First-principles data

L10 PtNi (at a pressure of 8 GPa) was studied in r2SCAN meta-GGA, where its density of electronic states g(E) within roughly 0.2 eV on either side of the Fermi level equals 1.686 states/eV per atom. TiSe2 (P42/nmc, No. 137) (at a pressure of 8 GPa) was studied in DFT (PBE) (remark: doubtful), where its density of electronic states g(E) within roughly 0.2 eV on either side of the Fermi level equals 0.274 states/eV per atom. Y3Hf3CoHg2 (Amm2, No. 38) (uniaxial [010] strain of -1.6%) was studied in r2SCAN meta-GGA, where its density of electronic states g(E) within roughly 0.2 eV on either side of the Fermi level equals 1.164 states/eV per atom. Within r2SCAN+rVV10, AlAg (Cmmm, No. 65) is found to have a density of electronic states g(E) within roughly 0.2 eV on either side of the Fermi level of 0.243 states/eV per atom and an average Fermi velocity of 10.62 10⁵ m/s. TaNb2P3 (Immm, No. 71) was studied in DFT (PBE), where its density of electronic states g(E) within roughly 0.2 eV on either side of the Fermi level equals 0.663 states/eV per atom. Within revPBE, ordered Ta0.4Nb0.6C (Immm, No. 71) (uniaxial [100] strain of -1.5%) is found to have a density of electronic states g(E) within roughly 0.2 eV on either side of the Fermi level of 0.337 states/eV per atom, an energy relative to the unstrained structure of 3.996 meV per atom and an axial stress under uniaxial loading (tensile positive) of -7.617 GPa. Within rSCAN, CaF2-type NiSi2 (uniaxial ε_[001] = +3%, ε⊥ = 0) is found to have a density of electronic states g(E) within roughly 0.2 eV on either side of the Fermi level of 0.277 states/eV per atom and an average Fermi velocity of 7.339 10⁵ m/s. Within DFT (PBE), CsKCrF6 (F-43m, No. 216) (same cell size and shape as CsKMoF6) is found to have a density of electronic states g(E) within roughly 0.2 eV on either side of the Fermi level of 0.847 states/eV per atom, a spin polarization near EF of 100 % and a maximum local spin moment of 2.061 μB. Within r2SCAN meta-GGA, Ti2SiGe (P2/m) (-1.5% biaxial strain in the (001) plane) is found to have a density of electronic states g(E) within roughly 0.2 eV on either side of the Fermi level of 0.488 states/eV per atom. orthorhombic WB (at a pressure of 5 GPa) was studied in MS2, where its density of electronic states g(E) within roughly 0.2 eV on either side of the Fermi level equals 0.389 states/eV per atom and its average Fermi velocity equals 6.818 10⁵ m/s. Within DFT (PBEsol), LiMgPtSn (F-43m, No. 216) is found to have a density of electronic states g(E) within roughly 0.2 eV on either side of the Fermi level of 0.268 states/eV per atom, an average Fermi velocity of 9.720 10⁵ m/s, a G_Hill of 45.62 GPa, an E_Hill of 118.4 GPa, an elastic constant C11 of 125.5 GPa and an elastic constant C12 of 83.59 GPa. NbMoS2Se2 (P-6m2, No. 187) (under biaxial strain of +3% in the (0001) plane) was studied in PBE+D3(BJ), where its density of electronic states g(E) within roughly 0.2 eV on either side of the Fermi level equals 0.515 states/eV per atom, its energy relative to the unstrained structure equals 23.39 meV per atom and its half-trace of the in-plane stress tensor (compression negative) equals 6.280 GPa. TaP (P-6m2) (on the lattice of MoP) was studied in RPBE, where its density of electronic states g(E) within roughly 0.2 eV on either side of the Fermi level equals 0.152 states/eV per atom and its average Fermi velocity equals 4.498 10⁵ m/s. Within r2SCAN meta-GGA, Ni2Y (Fd-3m, No. 227) is found to have a density of electronic states g(E) within roughly 0.2 eV on either side of the Fermi level of 0.489 states/eV per atom, a G_Hill of 49.27 GPa, an E_Hill of 131.0 GPa, an elastic constant C11 of 177.4 GPa, an elastic constant C12 of 103.2 GPa and an elastic constant C44 of 59.56 GPa. Within DFT-LDA, CoNiSi2 (P21, No. 4) is found to have a density of electronic states g(E) within roughly 0.2 eV on either side of the Fermi level of 0.401 states/eV per atom. L12 Ni3Fe (Pm-3m) was studied in DFT (PBE), where its density of electronic states g(E) within roughly 0.2 eV on either side of the Fermi level equals 0.725 states/eV per atom, its spin polarization near EF equals -59.09 % and its maximum local spin moment equals 2.855 μB. Experimentally, Ni3Fe (Pm-3m) has an ordered moment of 2.97 μB (for Fe, neutron diffraction). Within DFT (PBEsol), PdCoNi6 (P4/mmm, No. 123) is found to have a density of electronic states g(E) within roughly 0.2 eV on either side of the Fermi level of 1.359 states/eV per atom, a spin polarization near EF of -74.04 % and a maximum local spin moment of 1.812 μB. Within DFT (PBE), W4PI (P4mm, No. 99) is found to have a density of electronic states g(E) within roughly 0.2 eV on either side of the Fermi level of 0.678 states/eV per atom. MgAl2CGe (P3m1, No. 156) (at a pressure of 6 GPa) was studied in DFT (PBE), where its density of electronic states g(E) within roughly 0.2 eV on either side of the Fermi level equals 0.185 states/eV per atom. Within r2SCAN meta-GGA, MnPtSn (P42/mmc) is found to have a density of electronic states g(E) within roughly 0.2 eV on either side of the Fermi level of 0.351 states/eV per atom, a spin polarization near EF of -5.24 % and a maximum local spin moment of 4.238 μB. Experimentally, MnPtSn (cubic half-Heusler, F-43m) has an ordered moment of 3.52 μB (for Mn, 2 K, powder neutron diffraction). Within DFT-LDA, bcc Pt is found to have a density of electronic states g(E) within roughly 0.2 eV on either side of the Fermi level of 0.915 states/eV per atom, an average Fermi velocity of 7.096 10⁵ m/s and an energy relative to the face-centred cubic (fcc) structure of 94.51 meV per atom. ordered Hf0.4Ti0.6N (R-3m, No. 166) was studied in DFT (PBEsol), where its density of electronic states g(E) within roughly 0.2 eV on either side of the Fermi level equals 0.377 states/eV per atom. Within r2SCAN+D3(BJ)-ATM, ZrTi2VSi4 (Pmmm, No. 47) (at a pressure of 3 GPa) is found to have a density of electronic states g(E) within roughly 0.2 eV on either side of the Fermi level of 0.523 states/eV per atom. Within r2SCAN meta-GGA, cubic perovskite BaMoO3 (at a pressure of 2 GPa) is found to have a density of electronic states g(E) within roughly 0.2 eV on either side of the Fermi level of 0.375 states/eV per atom. Within r2SCAN meta-GGA, anti-CdI2-type CTa2 is found to have a density of electronic states g(E) within roughly 0.2 eV on either side of the Fermi level of 0.217 states/eV per atom and an average Fermi velocity of 5.190 10⁵ m/s. Within DFT-LDA, Ni2CuSn (F-43m) is found to have a density of electronic states g(E) within roughly 0.2 eV on either side of the Fermi level of 0.522 states/eV per atom and an average Fermi velocity of 6.453 10⁵ m/s. Ag (I4/mmm, No. 139) was studied in DFT (PBEsol), where its density of electronic states g(E) within roughly 0.2 eV on either side of the Fermi level equals 0.284 states/eV per atom and its average Fermi velocity equals 13.78 10⁵ m/s. YAg2P2 (I4/mmm, No. 139) was studied in vdW-DF, where its density of electronic states g(E) within roughly 0.2 eV on either side of the Fermi level equals 0.440 states/eV per atom. Within r2SCAN meta-GGA, CuGeO2 (P4/nmm, No. 129) (at a pressure of 5 GPa) is found to have a density of electronic states g(E) within roughly 0.2 eV on either side of the Fermi level of 0.281 states/eV per atom. AlPt (R-3m, No. 166) (same cell size and shape as NiPt) was studied in DFT (PBE), where its density of electronic states g(E) within roughly 0.2 eV on either side of the Fermi level equals 0.340 states/eV per atom and its average Fermi velocity equals 7.933 10⁵ m/s. Cu6ZnBi (Pmm2, No. 25) (under biaxial strain of +2% in the (010) plane) was studied in r2SCAN meta-GGA, where its density of electronic states g(E) within roughly 0.2 eV on either side of the Fermi level equals 0.275 states/eV per atom, its energy relative to the unstrained structure equals 3.264 meV per atom and its half-trace of the in-plane stress tensor (compression negative) equals 1.868 GPa. Within DFT (PBE), HfVSe4 (P4/mmm, No. 123) (remark: doubtful) is found to have a density of electronic states g(E) within roughly 0.2 eV on either side of the Fermi level of 0.354 states/eV per atom and a spin polarization near EF of 44.99 %.